DFT results

compound, space group, case, method, remark, result, experimental value
ZrSi3O8, Cmmm, -, HSE, -, calculated Eg (direct) 4.788 eV, -
ZnCa2O3, P-3m1, -, LDA+U, -, effective mass of electrons 0.38 m₀, -
LuYN2, P-3m1, P = 8 GPa, MS1, -, strong-absorption edge at α = 10 × 10⁴ cm⁻¹ 1.073 eV; R(589 nm) 26.39 %; n at 589 nm 2.829; n at 193 nm 2.456; 193 nm extinction coefficient 1.034, -
Ni4Pt4RuFe, P4mm, +1.5% equibiaxial strain in (110), HSEsol, -, calculated band gap 0.0 eV, -
TaV2C2, C2/c, -, BEEF-vdW, -, volume per atom 11 Å³/atom, -
Pb3CoSc3Ge2, P-62m, -, r²SCAN, -, ΔEf -0.3 eV atom⁻¹, -
Ti2MnRh2NiGa2, P-4m2, -, HSE12+SOC, -, electronic DOS in a window of about ±0.2 eV centered on the Fermi energy 0.211 states/eV per atom, -
GeH4, C2/c, -, LDA, doubtful: it includes the strain energy of another functional's geometry, total energy with respect to the P212121 structure 120.1 meV/atom, -
CdAgCuSiSe2Te2, C2, -, r²SCAN, -, calculated Eg (direct) 0.499 eV, -
BiGaIn6, P4/mmm, -, BLYP, -, volume per atom 31 Å³/atom, -
AlGa3TeSe3, P3m1, +0.5% equibiaxial strain in (0001), HSE06+D3, -, calculated band gap 1.3 eV, -
ZnPt2Ge2, P-3m1, P = 4 GPa, r²SCAN, -, volume strain εV -2.664 %, -
Zn2AgGaSe4, Amm2, -, r²SCAN, -, R(589 nm) 23.71 %; n at 589 nm 2.847; 589 nm extinction coefficient 0.357; n at 193 nm 2.248; 193 nm extinction coefficient 2.009, -
Sn3In3Ni4, P3m1, -, PET-OMat-S (machine-learned potential), -, bulk modulus K 87 GPa, -
VBaO2H, P4/mmm, -, HSE, -, calculated band gap 2.4 eV, -
ZrCu2Te3, Imm2, -, PET-OMat-S (machine-learned potential), without LO-TO splitting, ω_max(Γ) 219 cm-1, -
Ta2TiGe6, C222, "[001] axis strained by +2.4%, remaining dimensions unchanged", BEEF-vdW, doubtful, E_strain 9.199 meV/atom, -
NbPt3Se6Te2, P3m1, -, HSE06+D3(BJ), doubtful: it includes the strain energy of another functional's geometry, ΔEf -0.5 eV atom⁻¹, -
SnSiO4, Pmma, -, r²SCAN, -, volume per atom 22 Å³/atom, -
AgSbTe2, Amm2, -, PET-MAD-S 1.6 (machine-learned potential), -, volume per atom 28 Å³/atom, "AgSbTe2 (P4/mmm): volume = 27.91 Å³/atom (293 K, diffraction)"
BeCu2GeS4, I-4, -, HSE, -, calculated band gap 2.4 eV, -
HgP2, P63/mmc, -, HSE06+D3, -, calculated band gap 0.4 eV, -
C13H9NSe, P212121, P = 2 GPa, r²SCAN+D3(BJ), without LO-TO splitting, ω_max(Γ) 3239 cm-1, -
Bi2OS2, P21/c, -, HSE, -, mass density 7.521 g cm⁻³; average distance from each atom to its closest neighbor 2.430 Å; length of lattice vector a 8.390 Å; b 7.479 Å; c lattice constant 7.124 Å; conventional-cell β 100.2 °, -